First-principles data

When hexagonal Na2 S1 in P6₃/mmc is calculated with PBEsol (remark: without LO-TO splitting), the highest zone-center phonon frequency is 273 cm-1.

We ran SevenNet-0 (machine-learned potential) on Ru3Co2Al5 in P2/m (+1% uniaxial strain along [100]) and found that its volume is 13.0 Å³/atom.

When orthorhombic F2 Ge1 N2 Si1 in Cmmm (at a pressure of 6 GPa) is calculated with PBE+D3(BJ), the lattice constant a is 5.793 Å, the lattice constant b is 7.076 Å, the lattice constant c is 2.834 Å, the density is 4.767 g/cm³, the mean distance to the nearest neighbour is 1.865 Å and the longest distance from N to its first shell of neighbours is 1.809 Å.

When orthorhombic Cu1 Ir1 Mo1 W1 in Pmm2 is calculated with PBEsol, the formation energy is -0.03 eV/atom.

When orthorhombic Co2 Pd1 Pt1 in Pmmm (+0.75% biaxial strain parallel to (001)) is calculated with LDA, the density of states within about 0.2 eV of the Fermi level is 1.236 states/eV per atom, the mean Fermi velocity is 2.992 10⁵ m/s, the spin polarisation near the Fermi level is -67.90 % and the largest spin moment on one atom is 1.787 μB.

We ran LAK on tetragonal Al8 Fe4 Zr1 in I4/mmm (AFM, alternating (110) planes) and found that its net magnetic moment is 0.00 μB/atom.

When tetragonal Ca1 Cu1 O2 in P4/mmm is calculated with CHGNet 0.3.0 (machine-learned potential), the elastic constant C44 is 22.61 GPa, the Poisson's ratio (Hill average) is 0.306, the longitudinal speed of sound in a polycrystal is 5.920 km/s, the transverse speed of sound in a polycrystal is 3.131 km/s and the elastic Debye temperature is 455.0 K.

We ran PBE on rhombohedral Al2 Cu4 Ni1 in R3m (+1.5% biaxial strain parallel to (0001)) and found that its lattice constant a is 2.723 Å, its lattice constant c is 42.50 Å, its density is 6.696 g/cm³, its mean distance to the nearest neighbour is 2.541 Å, its shortest distance from Ni to its first shell of neighbours is 2.457 Å and its longest distance from Ni to its first shell of neighbours is 2.723 Å.

When hexagonal C1 Hf1 in P6₃mc (ε_biax = -1.5% in the (0001) plane, all other strains zero) is calculated with PBE, the calculated band gap is 0.72 eV.

When Cd7S2Se5 in Immm is calculated with PET-MAD-S 1.6 (machine-learned potential), the lowest optical phonon at the zone centre (negative if imaginary) is 36.53 cm⁻¹.

We ran rev-vdW-DF2 on trigonal Ba1 Br1 I1 in P3m1 and found that its shear modulus (Hill average) is 5.09 GPa, its Young's modulus (Hill average) is 13.39 GPa, its elastic constant C11 is 28.21 GPa, its elastic constant C12 is 10.28 GPa and its elastic constant C13 is 9.32 GPa.

We ran AM05 on FeSi-type OsSi in P213 and found that its calculated smallest direct gap is 0.557 eV. As measured, it has a band gap of 0.34 eV (cubic).

When orthorhombic Ba2 O6 Ti1 Zr1 in Pmm2 is calculated with PBE, the calculated band gap is 2.31 eV. As measured, Ba2 O6 Ti1 Zr1 (alloy, Pm-3m) has a band gap of 3.3 eV (diffuse reflectance).

We ran PBEsol on VTaO4 in Cmc21 and found that its formation energy is -2.49 eV/atom.

We ran PBE+D3(BJ) on LiIn in Pm-3m (remark: doubtful: it includes the strain energy of another functional's geometry) and found that its energy relative to the Fd-3m structure is -22.06 meV/atom.

We ran PBEsol on wurtzite GaN (+3% biaxial strain parallel to (0001)) and found that its calculated band gap is 1.53 eV. Experimentally, unstrained GaN (wurtzite, P63mc) has a band gap of 3.4 eV (at Γ).

When tetragonal Ge2 Hf1 O8 Zr1 in I-4 (-1.5% biaxial strain parallel to (001)) is calculated with MACE-MPA-0 (machine-learned potential), the volume is 10.5 Å³/atom.

When a sheet of SnSe is calculated with HSE06@PBE, the ionization energy is 4.60 eV.

We ran rVV10 on CdI2-type MgI₂ (+1.6% biaxial strain parallel to (0001)) and found that its calculated band gap is 3.03 eV.

We ran SevenNet-l3i5 (machine-learned potential) on rock-salt ScAs in Fm-3m and found that its volume is 20.7 Å³/atom. Experimentally, it has a volume of 20.39 Å³/atom (diffraction).

We ran PBEsol on a free-standing 2D crystal of As1 Bi1 S3 (at the lattice parameters of BiSbS₃) and found that its mean distance to the nearest neighbour is 2.481 Å, its height between the outermost atoms is 5.704 Å and its mean distance from the As site to its 3 nearest neighbours is 2.402 Å.

When monoclinic O3 Si1 Zn1 in C2/m (+2% strain applied along the [010] axis) is calculated with r2SCAN, the energy relative to the unstrained cell is 3.594 meV/atom and the uniaxial stress, positive in tension is 5.983 GPa.

We ran PBE on cubic Ga4 N1 P3 in P-43m and found that its volume is 18.3 Å³/atom.

We ran LDA on a free-standing 2D crystal of Bi1 Br1 In1 P1 (in-plane εxx = εyy = +4%) (remark: doubtful) and found that its electron affinity is 5.29 eV.

When WTiS2Se2 in P3m1 is calculated with rev-vdW-DF2, the volume is 19.8 Å³/atom.

We ran MACE-MPA-0 (machine-learned potential) on orthorhombic N5 V4 Zr1 in Immm (-1.2% strain applied along the [100] axis) and found that its energy relative to the unstrained cell is 0.930 meV/atom and its uniaxial stress, positive in tension is -2.661 GPa.

We ran PBEsol on tetragonal Fe1 Mn1 Pd1 Pt1 in P4mm and found that its volume is 13.9 Å³/atom.

We ran PET-OMat-S (machine-learned potential) on orthorhombic In2 N4 Sc1 Y1 in Pmm2 and found that its formation energy is -0.78 eV/atom.

When tetragonal Bi1 Cs2 Cu1 F6 in P4/mmm is calculated with PBEsol, the bulk modulus is 31 GPa.

We ran PET-OMat-S (machine-learned potential) on monoclinic As6 Ga1 In5 in Pm and found that its formation energy is -0.24 eV/atom.

We ran PBE on SbNbC2 in P63mc and found that its density is 4.949 g/cm³, its mean distance to the nearest neighbour is 2.106 Å, its lattice constant a is 3.397 Å and its mean distance from the Nb site to its 4 nearest neighbours is 2.054 Å.

When B2 RuAl in Pm-3m is calculated with LDA, the volume is 12.9 Å³/atom. Measurements on it find a volume of 13.39 Å³/atom (diffraction).